Simulation summary

Calculations on GaIn₂N₃ (Cm, monoclinic) with SevenNet-l3i5+D3(BJ) (machine-learned potential) yield an energy relative to the Imm2 ordering of 13.11 meV per atom.
With vdW-DF-cx, we obtain for ZnSiN₂ (P3m1, trigonal) (+0.75% biaxial strain in the (0001) plane) a lowest optical-branch frequency at the BZ center (negative for an imaginary mode) of 166.3 cm-1.
Calculations on MnAuSb (I-4m2, tetragonal) (on the lattice of CuMnSb) with PBE yield a magnetic moment per atom of 0.0 μ_B/atom.
Calculations on In₂La₂N₃F₃ (Pm, monoclinic) with PBEsol yield a ΔH_f of -1.7 eV per atom.
With PBEsol, we obtain for ordered Si₀.₅Ge₀.₅ (P3m1, trigonal) (+1.5% biaxial strain in the (11-20) plane) a lattice strain perpendicular to the (11-20) planes of -0.676 %.
With PW91, we obtain for PdPtSbBi (P3m1) a calculated band gap of 0.0 eV.
Calculations on B₆N₅P (Cm, monoclinic) with HSE06@PBE yield a calculated E_g (direct) of 3.093 eV.
Calculations on B2 LiMg with PBE yield a mean atomic volume of 21 Å³/atom.
With r2SCAN, we obtain for NbAgS₃ (R3c, rhombohedral) a mean atomic volume of 21 Å³/atom.
Calculations on Nb₂SrC₂ (P2/m, monoclinic) (+2% biaxial strain in the (010) plane, other dimensions held) with TPSS yield an electronic density of states near the Fermi level (within about 0.2 eV) of 0.612 states/eV per atom.
Calculations on epsilon-SnCu₃ (Pmmn, orthorhombic) (+3.6% biaxial strain in the (001) plane) with SevenNet-l3i5 (machine-learned potential) yield a mean atomic volume of 15 Å³/atom. In experiments on unstrained SnCu3 (Pmmn), the volume is 14.05 Å³/atom (diffraction).
With r²SCAN+SOC, we obtain for Ni₁₁Ge₂Te₄ (P4mm, tetragonal) (at 2 GPa) an electronic density of states near the Fermi level (within about 0.4 eV) of 0.679 states/eV per atom.
With MACE-MPA-0 (machine-learned potential), we obtain for Mo₂ReTaP₄ (Pmm2, orthorhombic) a bulk modulus B of 261 GPa.
With LDA, we obtain for AuGaS2 (R-3m) a calculated band gap of 0.5 eV.
With PBE, we obtain for NaLiVO2 (Cm) (+0.75% uniaxial strain along [010]) an electronic density of states near the Fermi level (within about 0.4 eV) of 0.458 states/eV per atom, a maximum spin magnetic moment on a single atom of 1.788 μ_B, an E(ε) − E(0) of 0.365 meV per atom and a uniaxial stress (+ tensile, − compressive) of 1.259 GPa.
With PBEsol, we obtain for ordered BaZr₀.₅Ti₀.₅O₃ (P4/mmm, tetragonal) a unit cell dimension a of 5.756 Å, a lattice parameter c of 4.106 Å, a density of 6.222 g/cc, a mean nearest-neighbour distance of 2.177 Å, a shortest Zr nearest-neighbour distance of 2.053 Å and a maximum first-shell bond length around zirconium of 2.100 Å.